First-principles data

We ran MACE-MPA-0 (machine-learned potential) on LaPd₂Sn₂ [C2/m] and found that its average volume per atom is 23.7 Å3/atom.
We ran GGA-PBEsol on Al₄SiZn [I4₁/amd] and found that its average volume per atom is 17.7 Å3/atom.
We ran HSE06 hybrid DFT on Br₃I₂NbRb₂Se [Fmm2] and found that its average volume per atom is 37.6 Å3/atom.
When AlB3NAs3 [Pm] is calculated with GGA-PBEsol, the average volume per atom is 13.8 Å3/atom.
When Cd₂InLiSe₂Te₂ [Fmm2] is calculated with optB88-vdW, the average volume per atom is 31.6 Å3/atom.
We ran GGA-PBEsol on HgI₄Ti₂ [C2/m] and found that its average volume per atom is 32.6 Å3/atom.
When Au2PdCuIn2 [C2] is calculated with r2SCAN meta-GGA, the average volume per atom is 17.8 Å3/atom.
We ran GGA-PBEsol on C₂GaNiTi₄ [P6̄m2] and found that its average volume per atom is 12.6 Å3/atom.
We ran HISS on Ga₂GeO₅ [Cmcm] and found that its average volume per atom is 10.5 Å3/atom.
We ran SCAN on AuTa [P4/mmm] (3 + 3 superlattice) and found that its average volume per atom is 17.1 Å3/atom.
When GaInSSe [P3m1] is calculated with PET-OMAD-S+D3(BJ) (machine-learned potential), the average volume per atom is 23.4 Å3/atom.
We ran r2SCAN meta-GGA on BaGa₂Ge₂ [I4/mmm] and found that its average volume per atom is 23.6 Å3/atom.
When GeHfTi [P4/nmm] is calculated with PET-OMat-S (machine-learned potential), the average volume per atom is 18.5 Å3/atom.
We ran r2SCAN+D3(BJ)-ATM on Ca4Cl3FAt4 [I-42m] and found that its average volume per atom is 30.3 Å3/atom.
We ran WC on AlAuNb [I4mm] and found that its average volume per atom is 16.4 Å3/atom.
When Cu₂ScZr [P4mm] is calculated with DFT-LDA, the average volume per atom is 16.1 Å3/atom.
When BeMg3S2Te2 [R3m] is calculated with r2SCAN meta-GGA, the average volume per atom is 25.3 Å3/atom.
We ran HSE06 hybrid DFT on Cd5MgS4Te2 [P3m1] and found that its average volume per atom is 28.1 Å3/atom.
When CdSe₃TeZn₃ [Pmm2] is calculated with HISS, the average volume per atom is 25.5 Å3/atom.
We ran MACE-MPA-0 (machine-learned potential) on KTaO2 [P63/mmc] and found that its average volume per atom is 12.9 Å3/atom.
When AuLa₂Si₃ [P6̄m2] is calculated with MS1, the average volume per atom is 22.3 Å3/atom.
When Au₃Pt [C2/m] is calculated with optB88-vdW, the average volume per atom is 17.4 Å3/atom.
We ran MACE-MPA-0 (machine-learned potential) on TiMg2 [P6/mmm] and found that its average volume per atom is 20.3 Å3/atom.
When strontium digermanide [R3̄m] is calculated with MACE-MPA-0 (machine-learned potential), the average volume per atom is 26.7 Å3/atom. In experiments on SrGe2 (P-3m1), the volume is 25.11 Å³/atom (diffraction).
When BaSrCu2Cr2As4 [C222] is calculated with r2SCAN meta-GGA, the average volume per atom is 21.3 Å3/atom.
We ran r2SCAN meta-GGA on CaSb2 [P21/m] (remark: doubtful: this method may have relaxed the cell to another structure than the given one) and found that its average volume per atom is 29.4 Å3/atom.
We ran HSE06 hybrid DFT on Hf₆In₂Mo₃Tl [Cmmm] and found that its average volume per atom is 20.1 Å3/atom.
We ran r2SCAN meta-GGA on Al₃AsN₂ [P3m1] and found that its average volume per atom is 13.7 Å3/atom.
When LaIr2P2 [I4/mmm] (at 6 GPa) is calculated with optB88-vdW, the average volume per atom is 17.5 Å3/atom.
When CFeY₂Zn [P4/mmm] (+3.6% uniaxial strain along [110]) is calculated with GGA-PBEsol, the average volume per atom is 17.6 Å3/atom.
We ran r2SCAN meta-GGA on HfN₂Pt₃Zr₄ [Fmmm] and found that its average volume per atom is 16.8 Å3/atom.
We ran GGA-PBEsol on ScO2 [C2/m] and found that its average volume per atom is 10.4 Å3/atom.